## orthorhombic YFeO3 [Pnma]
DFT-PBEsol results
site-resolved spin magnetic moment of Fe: 3.44 μB

## CeSn₃ [Pm-3m]
r2SCANh results
formation energy from the elements: -0.57 eV per atom
observed: formation enthalpy -234 kJ/mol (give or take 0.021, by direct calorimetry)

## GdSi [Pnma]
optB88-vdW results
lattice parameter a: 8.036 Å
length of lattice vector b: 3.867 Å
lattice parameter c: 5.763 Å
observed: a = 7.973, b = 3.858, c = 5.753 Å (diffraction, on the paper's own axes)

## schafarzikite (FeO₄Sb₂)
vdW-DF3-opt2 results
remark: without LO-TO splitting
highest phonon wavenumber at q = 0 (without LO–TO splitting): 629 cm⁻¹
observed: highest zone-centre phonon 709 cm⁻¹ (polarised Raman)

## calomel (ClHg)
r2SCAN-L results
calculated Eg: 2.62 eV
observed: band gap 3.5 eV

## CdCsSe₃Sm [Cmcm], structure relaxed with r2SCAN+rVV10
G0W0 from HSE06 results
remark: 4f levels left out
calculated minimum direct energy gap: 3.81 eV
observed: band gap 2.45 eV (single crystal, (001) face)

## F₆Rb₂Zr [P-3m1]
DFT-PBEsol results
V/N: 17.3 Å3/atom
observed: volume 17.60 Å³/atom (diffraction)

## Na2Ta4O11 [R-3c]
DFT-PBE results
lattice parameter a: 6.267 Å
lattice parameter c: 36.986 Å
observed: a = 6.208, c = 36.659 Å (hexagonal)